{"formula": "pseudomorphic Ti on bare TaC(100)", "case": "2 monolayers", "xc": "r2SCAN+rVV10", "WF [eV]": 3.34, "minimum interatomic distance between the first monolayer and substrate C [Å]": 2.09, "surface-layer spin moment per atom, magnitude, from Hirshfeld analysis [Bohr magnetons]": 0.00, "ε_d − E_F (top layer) [eV]": 1.04}
{"formula": "TiN(001)/m-ZrO2(010)/TiN(001) stack with 5.5 excess O nm⁻² and an interstitial F", "case": "defect in the m-ZrO2 layer, 10.8 Å away from the electrode's terminating plane at interface 1, at a density of 9.2 × 10¹³ cm⁻²", "xc": "LAK", "remark": "one site in one model", "charge state q(E_F = E_F,electrode) [e]": -1, "change in the electrode's Bader electron count caused by the defect": -0.36, "Bader charge of the F atom [e]": -0.81}
{"formula": "bare W(110) versus amorphous Si3N4 with 4.3 NH2 and 4.3 NH per nm²", "case": "initial uptake of HfCl4 after the inhibitor iodoethane (100 Pa; a layer with a one-molecule gap in each cell wherever it stays), precursor at 10 Pa", "xc": "transition-state theory on rev-vdW-DF2//r2SCAN+rVV10 (no better than guessing on published processes)", "remark": "this method missed its lab check on sticking probabilities; first steps on ideal surfaces, not a film's selectivity; one patch of a glass that a learned potential made; the limits are for a further step that takes 1 s or no time; the slab has a lower form; this approach missed its lab check on selectivity; uptake on Si3N4 may be too high; uptake on W(110) may be too high", "lower bound on the base-10 logarithm of the uptake rate on W(110) relative to Si3N4 at 350 °C": -2.7, "maximum log10 ratio of uptake rates, W(110) over Si3N4, at 350 °C (upper bound)": 0.0}
{"formula": "hydroxyl-covered β-Ga2O3(010) slab with 5.8 terminal and 5.8 bridging OH per nm² of surface", "case": "surface Ga atom (bonded to 5 O; 1.9 Å below the surface's top heavy atom; one of 4 alike)", "xc": "HSE06 ΔSCF on r2SCAN+rVV10 geometries", "remark": "its lab check passed, but had no case like this", "Ga 2p3/2 binding energy shift relative to the substrate peak [eV]": 0.10}
{"formula": "gaseous CoCl(CO)", "case": "name: carbonylchlorocobalt", "xc": "ωB97M-V//ωB97X-D3(BJ)", "remark": "not checked against measurements; spin-contaminated", "first VDE of the corresponding monoanion [eV]": 1.89}
{"formula": "amorphous InGaZnO4", "case": "O atom (bonded to 3 Ga and 1 Zn; 3.19 Å from the defect) at an O vacancy holding one H (charge -1; as H on metal; the missing O was bonded to 2 In and 1 Zn; nearest metals In at 2.0 Å, In at 2.1 Å, Zn at 2.4 Å, Ga at 2.8 Å and Ga at 2.9 Å)", "xc": "r²SCAN", "remark": "not checked against measurements; a learned potential made the glass; metals trap two of the electrons, and in HSE06 such forms are almost never as stable as charge +1; without the cell's charged background, about 0.2 eV higher per unit of positive charge; with the core hole its sign may differ", "initial-state chemical shift of the O 1s binding energy from its mean in the defect-free film [eV]": 0.49, "initial-state ΔBE(O 1s) vs. the same atom without the defect [eV]": -0.12}
{"formula": "amorphous In-Ga-Zn oxide (In:Ga:Zn = 2:1:1)", "case": "O atom (bonded to 1 In, 1 Ga and 1 Zn; 4.00 Å from the defect) at interstitial H (charge -1; as a hydroxyl; nearest metals Zn at 2.4 Å, Zn at 2.5 Å, In at 2.6 Å, In at 2.8 Å and In at 3.0 Å)", "xc": "HSE06 on r2SCAN geometries", "remark": "such values missed their lab check; a learned potential made the glass; metals trap two of the electrons, and in HSE06 such forms are almost never as stable as charge +1", "nuclear quadrupole coupling constant C_Q of ¹⁷O [MHz]": 4.91}
{"formula": "amorphous 1:1:2 indium-gallium-zinc oxide", "case": "O atom (bonded to 1 Ga and 2 Zn at 1.80 to 1.95 Å), defect-free, melt-quenched sample 2", "xc": "r²SCAN", "remark": "such values missed their lab check; a learned potential made the glass", "nuclear quadrupole coupling constant C_Q of ¹⁷O [MHz]": 4.40, "EFG tensor asymmetry": 0.72}
{"formula": "isolated Cs⁰–Lu⁰ atom pair", "case": "lowest-lying state found, rV(r)/(Z_1Z_2) in atomic units", "xc": "scalar-relativistic r2SCAN", "remark": "not checked against measurements", "V(r)/[Z₁Z₂e²/(4πε₀r)] at a separation of 1.5 Å": 0.00119, "V(r)/[Z₁Z₂e²/(4πε₀r)] at a separation of 1.6 Å": 0.000900, "V(r)/[Z₁Z₂e²/(4πε₀r)] at a separation of 1.8 Å": 0.000516, "V(r)/[Z₁Z₂e²/(4πε₀r)] at a separation of 2 Å": 0.000292, "V(r)/[Z₁Z₂e²/(4πε₀r)] at a separation of 2.2 Å": 0.000160, "V(r)/[Z₁Z₂e²/(4πε₀r)] at a separation of 2.4 Å": 8.26e-05}
{"formula": "isolated V⁰–Co⁰ atom pair", "case": "zero of energy at infinitely separated atoms, lowest electronic state obtained", "xc": "scalar-relativistic ωB97M-V", "remark": "not checked against measurements", "two-body interaction energy at 0.5 Å separation [eV]": 1077.9, "two-body interaction energy at 0.6 Å separation [eV]": 541.4, "two-body interaction energy at 0.7 Å separation [eV]": 289.6, "two-body interaction energy at 0.8 Å separation [eV]": 164.1, "two-body interaction energy at 0.9 Å separation [eV]": 95.42, "two-body interaction energy at 1 Å separation [eV]": 55.08}
{"formula": "conversion of the ring species cyclo[CH(O)CHCHCHCHCH]* to cyclo[CCHCH(O)CHCHCH]* with release of H* onto Mo(321)", "xc": "rev-vdW-DF2", "remark": "not checked against measurements", "ΔE_rxn (species adsorbed separately) [eV]": -0.06}
{"formula": "NiSi", "sg": "Pnma", "case": "interstitial S, S takes a site of Ni and pushes that atom out, under 1 bar each of H2S and H2, if no compound forms", "xc": "r²SCAN", "remark": "not checked against measurements", "base-10 logarithm of the solid solubility of sulfur at 100 °C in atoms per matrix atom": -53.4, "base-10 logarithm of the solid solubility of sulfur at 400 °C in atoms per matrix atom": -30.9, "base-10 logarithm of the solid solubility of sulfur at 800 °C in atoms per matrix atom": -20.3}
{"formula": "α-cristobalite SiO2(101) with 4.9 F atoms per nm²", "case": "etch step F2(g) → 2 F (near the surface, with no covalent bond to it), with none of the surface's bonds parted, where F isn't free, but shares its unpaired electron with O, 2.0 Å away (the first reaction of F2 near the Si-O back bond of (*O)SiF3; once the site has reacted with 2 HF), 1.63 nm² supercell", "xc": "ωB97M-V//r2SCAN+rVV10 with a CCSD(T) cluster correction", "remark": "not checked against measurements", "adsorption energy before reaction (negative if bound) [eV]": -0.10}
{"formula": "zinc at a Σ5 coincidence-site-lattice symmetric tilt boundary in fcc Cu, (310) plane and [001] tilt axis", "case": "on Cu sites, solute coverage 1.24 atoms/nm²", "xc": "PBEsol + Landauer transport", "remark": "the same calculation in r2SCAN missed its lab check on pure metals' clean boundaries; may not be converged", "excess specific resistance relative to the clean boundary [fΩ m²]": -0.016, "specific resistance [fΩ m²]": 0.135, "mean electron reflection probability [%]": 13.4, "Landauer conductance divided by cross-sectional area [×10¹⁵ S/m²]": 0.9938}
{"formula": "gaseous WPhCl5", "xc": "PBE0-D3(BJ)", "distance from the central W to the ligand C atom [Å]": 2.135, "shortest W-Cl bond length (center to ligand) [Å]": 2.274, "longest W-Cl bond length, centre to ligand [Å]": 2.318, "IAO charge on the central W [e]": 1.40, "Q_Bader of the central W [e]": 2.54}
{"formula": "O3 on an otherwise clean Rh(111) surface", "case": "non-dissociative adsorption, θ = 1.01 nm⁻²", "xc": "r2SCAN+rVV10", "remark": "at best metastable, as a reacted form is lower in r2SCAN+rVV10", "substrate deformation energy E_def,sub [eV]": 0.11, "adsorbate preparation energy [eV]": 1.42, "adsorbate-surface interaction energy E_int at the adsorbed geometry [eV]": -4.70, "adsorption energy contribution from nonlocal vdW correlation [eV]": -0.28, "ΔE_ZPE on adsorption [eV]": 0.00, "maximum adsorbate vibrational wavenumber (harmonic approximation) [cm-1]": 722}
{"formula": "non-crystalline In2O3", "case": "O atom (bonded to 4 In; 3.63 Å from the defect) at interstitial H (charge -1; as a hydroxyl; nearest metals In at 2.7 Å, In at 2.9 Å, In at 2.9 Å, In at 3.0 Å and In at 3.2 Å)", "xc": "LAK on r2SCAN geometries", "remark": "such values missed their lab check; a learned potential made the glass; the structure isn't a minimum in HSE06; it may ionize in a larger cell; metals trap two of the electrons, and in HSE06 such forms are almost never as stable as charge +1; includes a lasting rearrangement of the glass", "nuclear quadrupole coupling constant C_Q of ¹⁷O [MHz]": -2.97}
{"formula": "tin substituting for gallium together with added hydrogen near the amorphous Al2O3/amorphous InGaZnO4 interface", "case": "in the amorphous InGaZnO4, 0.6 Å away from interface 1", "xc": "HSE", "remark": "one site in one model; a metastable level; includes a wider rearrangement of the stack; this method missed its lab check", "Fermi level above the amorphous InGaZnO4 VBM at which charge states +1 and 0 have equal formation energy [eV]": 1.59}
{"formula": "addition MoO2Br2(g) + H2(g) → MoH(O)(OH)Br2(g)", "xc": "r2SCAN-D4//ωB97X-D3(BJ)", "remark": "not checked against measurements", "activation enthalpy ΔH‡ at 298 K for the singlet pathway from isolated reactants [kJ mol⁻¹]": 167.8}
{"formula": "N2* on Ru(10-15)", "xc": "rev-vdW-DF2", "remark": "this method missed its lab check on binding energies", "harmonic Gibbs free energy of adsorption at 10 Pa and 200 °C [eV]": 0.16, "harmonic Gibbs free energy of adsorption at 10 Pa and 300 °C [eV]": 0.41, "harmonic Gibbs free energy of adsorption at 10 Pa and 400 °C [eV]": 0.66}
{"formula": "SiCl2CH2CHCH2 adsorbed on the Co/Si termination of CoSi(100)", "xc": "r2SCAN+rVV10//rev-vdW-DF2", "remark": "the same calculation in rev-vdW-DF2 missed its lab check; the slab's lower magnetic state isn't used", "ΔE_form (ref. CH4(g), SiH4(g), HCl(g), H2(g)) [eV]": -1.01}
{"formula": "tungsten disilicide (100) surface", "sg": "I4/mmm", "case": "C11b phase, slab thickness 16.1 Å, cut with a stepped surface, lateral cell dimensions 3.21 × 15.60 Å, for W lying 1.53 Å beneath the highest surface atom", "xc": "r²SCAN", "q_Bader [e]": 0.15, "d_min(W-Si) [Å]": 2.549}
{"formula": "O⁻ formation from gaseous HCOCl by electron-induced ion-pair dissociation, leaving CHCl⁺", "xc": "ωB97M-V//ωB97X-D3(BJ)", "remark": "not checked against measurements", "thermochemical reaction threshold ΔE(0 K) [eV]": 15.40}
{"formula": "one Ne atom on free-standing monolayer 1H-MoS2 with one Mo vacancy", "case": "at the transition state for permeation", "xc": "r2SCAN+rVV10", "energy cost of deforming the sheet [eV]": 1.19, "net spin moment [Bohr magnetons]": 0.00}
{"formula": "a single Ta adatom on TiN(111), with a full layer of O in the places of the next N", "case": "unreacted with the surface", "xc": "GGA-PBEsol", "remark": "the same calculation in r2SCAN+rVV10 missed its lab check; an idealized termination", "energy released on adsorbing a free atom from vacuum (positive if exothermic) [eV]": 6.78}
{"formula": "GaN(0001), with three Cl for every four top Ga atoms", "case": "etch step *GaCl + *N + HF(g) + HF(g) → *GaCl-F + *N-H + HF(g) (HF splitting its H-F bond over GaCl and N, with a second HF as the proton's relay), at one NGa₄ unit with initial-state N–Ga distances of 1.93, 1.94, 1.95 and 1.98 Å, lateral cell area 1.05 nm²", "xc": "rev-vdW-DF2//r2SCAN+rVV10", "remark": "not checked against measurements; a better way to the gas may need less; other bonds change too; the polar slab has an unscreened field; the product isn't quite the equation's", "E_des of the gaseous product [eV]": 0.08}
{"formula": "O⁻ formation from gaseous IrO(OH) by electron-induced ion-pair dissociation, leaving Ir(OH)⁺", "xc": "B2GP-PLYP-D3(BJ)//ωB97X-D3(BJ)", "remark": "not checked against measurements", "thermochemical reaction threshold ΔE(0 K) [eV]": 13.51}
{"formula": "titanium disilicide", "sg": "Fddd", "case": "Ag replacing Si, lattice parameters ordered a < b < c", "xc": "r²SCAN", "Ω_rel (supercell size: 192 sites) [Å3]": 8.8, "d_min(defect–Si) [Å]": 2.58, "Bader charge on the Ag point-defect atom [e]": -0.58}
{"formula": "gaseous SnF⁻", "case": "triplet, anion of: tin monofluoride", "xc": "ωB97X-D3(BJ)", "vibrational zero-point energy [eV]": 0.028, "ω_e [cm-1]": 455}
{"formula": "clean (110) surface of tungsten", "case": "reaction Hf(NMe2)4 → Hf(NMe2)3* + NMe2* (Hf(NMe2)4 = tetrakis(dimethylamido)hafnium), supercell area 1.13 nm², p_gas = 10 Pa", "xc": "transition-state theory on r2SCAN+rVV10", "remark": "this method missed its lab check on sticking probabilities; a higher saddle may lie on the way; the product can fall back, so it assumes a further step that takes 1 s; with estimated vibrations", "log10 of the net rate per site in s⁻¹ at 150 °C, ignoring competing reactions": 3.8, "log10 of the net rate per site in s⁻¹ at 250 °C, ignoring competing reactions": 3.3, "log10 of the net rate per site in s⁻¹ at 350 °C, ignoring competing reactions": 2.8, "log10 of the net rate per site in s⁻¹ at 450 °C, ignoring competing reactions": 2.5}
{"formula": "Ga4LiY", "sg": "P-6m2", "experimental value": "a = 4.317, c = 6.872 Å (diffraction)", "xc": "r²SCAN", "length of lattice vector a [Å]": 4.297, "lattice constant c [Å]": 6.910}
{"formula": "lanthanum ditelluride", "sg": "Pma2", "case": "crystal structure from r2SCAN, cell edges b, a, c in order of increasing length", "xc": "r2SCAN + SOC", "remark": "without dispersion, so weakly bound layers or chains may lie too far apart; its Fermi surface is small, so slight doping could change this greatly", "a-axis ρ₀λ figure of merit in the constant-mean-free-path approximation [×10⁻¹⁶ Ω m²]": 245, "ρ₀λ product along b (constant mean free path approximation) [×10⁻¹⁶ Ω m²]": 422, "product of bulk resistivity and electron mean free path for current along c, with constant mean free path [×10⁻¹⁶ Ω m²]": 2050, "ρλ product (constant mean free path, from the direction-averaged conductivity) [×10⁻¹⁶ Ω m²]": 432}